HfN (No. 194) by r2SCAN -> N(E) within ~0.2 eV of E<sub>F</sub> 0.250 states/eV per atom
Al<sub>2</sub>NbRu<sub>3</sub> (No. 123) by vdW-DF-cx -> N(E) within ~0.2 eV of E<sub>F</sub> 0.396 states/eV per atom
Ag (Fm-3m), +1.5% biaxial strain in the (001) plane by r2SCAN -> N(E) within ~0.2 eV of E<sub>F</sub> 0.259 states/eV per atom, ⟨v<sub>F</sub>⟩ 14.65 10⁵ m/s, Drude ħω_p (rms average over x, y and z) 9.314 eV, bare in-plane plasma frequency ω<sub>p</sub>,ab 9.320 eV, unscreened plasma frequency along c 9.303 eV, direction-averaged resistivity scaling figure of merit (ρ<sub>0λ</sub>) 8.512 10⁻¹⁶ Ω m² [experimental value: unstrained Ag (Fm-3m): plasma energy 9 eV (approximate, Drude plasma energy), plasma energy 9.01 eV (from infrared optical properties), plasma energy 9.2 eV (optical constants)]
hcp Tl by r2SCAN -> N(E) within ~0.2 eV of E<sub>F</sub> 0.412 states/eV per atom, ⟨v<sub>F</sub>⟩ 11.30 10⁵ m/s
B2 ScRu (Pm-3m), +0.5% biaxial strain in the (001) plane by LDA -> N(E) within ~0.2 eV of E<sub>F</sub> 0.870 states/eV per atom, ⟨v<sub>F</sub>⟩ 5.432 10⁵ m/s, Drude ħω_p (rms average over x, y and z) 7.625 eV, bare in-plane plasma frequency ω<sub>p</sub>,ab 7.604 eV, unscreened plasma frequency along c 7.668 eV, direction-averaged resistivity scaling figure of merit (ρ<sub>0λ</sub>) 6.202 10⁻¹⁶ Ω m²
CsCl-type CoGa by LDA -> N(E) within ~0.2 eV of E<sub>F</sub> 0.577 states/eV per atom, ⟨v<sub>F</sub>⟩ 2.726 10⁵ m/s, Drude ħω_p (rms average over x, y and z) 4.416 eV, direction-averaged resistivity scaling figure of merit (ρ<sub>0λ</sub>) 13.10 10⁻¹⁶ Ω m²
beta-Sn, +3% (001) biaxial strain by PBEsol -> N(E) within ~0.2 eV of E<sub>F</sub> 0.497 states/eV per atom, ⟨v<sub>F</sub>⟩ 12.68 10⁵ m/s, Drude ħω_p (rms average over x, y and z) 9.166 eV, bare in-plane plasma frequency ω<sub>p</sub>,ab 9.472 eV, unscreened plasma frequency along c 8.521 eV, direction-averaged resistivity scaling figure of merit (ρ<sub>0λ</sub>) 8.031 10⁻¹⁶ Ω m²
W (Im-3m), +2% biaxial strain in the (111) plane, other dimensions held by PBEsol -> N(E) within ~0.2 eV of E<sub>F</sub> 0.459 states/eV per atom, ⟨v<sub>F</sub>⟩ 7.838 10⁵ m/s, Drude ħω_p (rms average over x, y and z) 7.398 eV, bare in-plane plasma frequency ω<sub>p</sub>,ab 7.353 eV, unscreened plasma frequency along c 7.486 eV, direction-averaged resistivity scaling figure of merit (ρ<sub>0λ</sub>) 8.613 10⁻¹⁶ Ω m² [experimental value: W (Im-3m): product of resistivity and mean free path 10.1 10⁻¹⁶ Ω m² (film, by Fuchs' model, Fuchs-Sondheimer fit of resistivity against thickness); unstrained W (Im-3m): plasma energy 7 eV (infrared surface-wave interferometry), plasma energy 6.41 eV (Drude fit by eye to infrared optical constants)]
A15 Mo<sub>3</sub>Si (No. 223) by PBE (remark: doubtful) -> N(E) within ~0.2 eV of E<sub>F</sub> 0.486 states/eV per atom
CsCl-type YZn by r2SCAN -> N(E) within ~0.2 eV of E<sub>F</sub> 0.904 states/eV per atom, ⟨v<sub>F</sub>⟩ 3.866 10⁵ m/s, Drude ħω_p (rms average over x, y and z) 4.539 eV, direction-averaged resistivity scaling figure of merit (ρ<sub>0λ</sub>) 11.16 10⁻¹⁶ Ω m²
hcp Y by PBEsol+SOC -> N(E) within ~0.2 eV of E<sub>F</sub> 1.950 states/eV per atom, ⟨v<sub>F</sub>⟩ 2.584 10⁵ m/s
AgCu2Ge (Fm-3m) by PBEsol -> N(E) within ~0.2 eV of E<sub>F</sub> 0.234 states/eV per atom, ⟨v<sub>F</sub>⟩ 9.952 10⁵ m/s, elastic constant C<sub>11</sub> 125.2 GPa, elastic constant C<sub>12</sub> 125.0 GPa, elastic constant C<sub>44</sub> 30.79 GPa
C<sub>2</sub>NbTa (No. 123) by r2SCAN -> N(E) within ~0.2 eV of E<sub>F</sub> 0.326 states/eV per atom, ⟨v<sub>F</sub>⟩ 8.982 10⁵ m/s, modulus of rigidity (Hill average) 239.4 GPa, E<sub>Hill</sub> 576.4 GPa, elastic constant C<sub>11</sub> 625.1 GPa, elastic constant C<sub>12</sub> 226.9 GPa
CGa<sub>2</sub>S (No. 194), cell parameters taken from Ti<sub>2</sub>CS by LDA (VWN) -> N(E) within ~0.2 eV of E<sub>F</sub> 0.229 states/eV per atom
WTaC2 (Pmm2) by PW91 -> N(E) within ~0.2 eV of E<sub>F</sub> 0.606 states/eV per atom, ⟨v<sub>F</sub>⟩ 3.683 10⁵ m/s
AlCoHfRh (No. 99) by PBEsol -> N(E) within ~0.2 eV of E<sub>F</sub> 0.528 states/eV per atom, ⟨v<sub>F</sub>⟩ 3.616 10⁵ m/s, modulus of rigidity (Hill average) 63.05 GPa, E<sub>Hill</sub> 170.3 GPa, elastic constant C<sub>11</sub> 230.5 GPa, elastic constant C<sub>12</sub> 178.9 GPa
B2 RhY by PBEsol (remark: doubtful) -> N(E) within ~0.2 eV of E<sub>F</sub> 0.522 states/eV per atom, ⟨v<sub>F</sub>⟩ 4.914 10⁵ m/s
CN<sub>2</sub>NbZr<sub>2</sub> (No. 156) by PBEsol -> N(E) within ~0.2 eV of E<sub>F</sub> 0.310 states/eV per atom, modulus of rigidity (Hill average) 175.9 GPa, E<sub>Hill</sub> 435.7 GPa, elastic constant C<sub>11</sub> 500.7 GPa, elastic constant C<sub>12</sub> 143.4 GPa, elastic constant C<sub>13</sub> 186.8 GPa
AgAl<sub>4</sub> (No. 87), cell parameters taken from CuAl<sub>4</sub> by LDA -> N(E) within ~0.2 eV of E<sub>F</sub> 0.324 states/eV per atom
AgAlNiTi (No. 99), cell parameters taken from TiRuNiAl by WC -> N(E) within ~0.2 eV of E<sub>F</sub> 0.648 states/eV per atom, ⟨v<sub>F</sub>⟩ 3.207 10⁵ m/s
L12 AuCu<sub>3</sub> by PBEsol -> N(E) within ~0.2 eV of E<sub>F</sub> 0.256 states/eV per atom, ⟨v<sub>F</sub>⟩ 8.678 10⁵ m/s, modulus of rigidity (Hill average) 55.92 GPa, E<sub>Hill</sub> 151.2 GPa, elastic constant C<sub>11</sub> 213.5 GPa, elastic constant C<sub>12</sub> 147.9 GPa [experimental value: C11 190.7 GPa (single crystal), C12 135 GPa (L1_2, single crystal, 298 K); AuCu3 (fcc, Fm-3m): Young's modulus 114.74 GPa (polycrystal)]
TiPtCoAl (P4mm) by LDA (VWN) -> N(E) within ~0.2 eV of E<sub>F</sub> 0.871 states/eV per atom, ⟨v<sub>F</sub>⟩ 2.800 10⁵ m/s
V3Co (Pm-3n), on the lattice of V3Rh by PBEsol -> N(E) within ~0.2 eV of E<sub>F</sub> 0.875 states/eV per atom, largest local spin magnetic moment μ<sub>spin</sub> 0.000 Bohr magnetons
RuSe2 (P42/mnm) by PBE -> N(E) within ~0.2 eV of E<sub>F</sub> 0.495 states/eV per atom
Nb by PBEsol -> N(E) within ~0.2 eV of E<sub>F</sub> 1.492 states/eV per atom, ⟨v<sub>F</sub>⟩ 5.706 10⁵ m/s
3R-CaSi<sub>2</sub> (No. 166), at 4 gigapascals by r2SCAN -> N(E) within ~0.2 eV of E<sub>F</sub> 0.194 states/eV per atom, ⟨v<sub>F</sub>⟩ 3.992 10⁵ m/s
Ga<sub>2</sub>Li<sub>3</sub> (No. 166) by PBE -> N(E) within ~0.2 eV of E<sub>F</sub> 0.182 states/eV per atom
Pd<sub>2</sub>Si<sub>2</sub>Y (No. 139) by r2SCAN -> N(E) within ~0.2 eV of E<sub>F</sub> 0.454 states/eV per atom, Drude ħω_p (rms average over x, y and z) 5.544 eV, bare in-plane plasma frequency ω<sub>p</sub>,ab 4.707 eV, unscreened plasma frequency along c 6.919 eV, direction-averaged resistivity scaling figure of merit (ρ<sub>0λ</sub>) 11.33 10⁻¹⁶ Ω m², basal-plane ρλ 15.05 10⁻¹⁶ Ω m²
Cu (Fm-3m), at 4.5 GPa by revPBE -> N(E) within ~0.2 eV of E<sub>F</sub> 0.283 states/eV per atom, ⟨v<sub>F</sub>⟩ 11.40 10⁵ m/s
Ag<sub>2</sub>AuSn (No. 187) by PBE -> N(E) within ~0.2 eV of E<sub>F</sub> 0.293 states/eV per atom, ⟨v<sub>F</sub>⟩ 11.47 10⁵ m/s
CrB-type BV by PBEsol -> N(E) within ~0.2 eV of E<sub>F</sub> 0.291 states/eV per atom, ⟨v<sub>F</sub>⟩ 4.020 10⁵ m/s, Drude ħω_p (rms average over x, y and z) 4.219 eV, direction-averaged resistivity scaling figure of merit (ρ<sub>0λ</sub>) 12.58 10⁻¹⁶ Ω m²
fluorite-type NiSi<sub>2</sub>, uniaxial strain ∥ [001]: -0.75% by r2SCAN -> N(E) within ~0.2 eV of E<sub>F</sub> 0.271 states/eV per atom, ⟨v<sub>F</sub>⟩ 6.626 10⁵ m/s, Drude ħω_p (rms average over x, y and z) 5.309 eV, bare in-plane plasma frequency ω<sub>p</sub>,ab 5.380 eV, unscreened plasma frequency along c 5.165 eV, direction-averaged resistivity scaling figure of merit (ρ<sub>0λ</sub>) 13.99 10⁻¹⁶ Ω m² [experimental value: unstrained NiSi2 (Fm-3m): plasma energy 4.6 eV (Drude fit to optical constants); unstrained NiSi2 (Fm-3m): plasma energy 4.6 eV]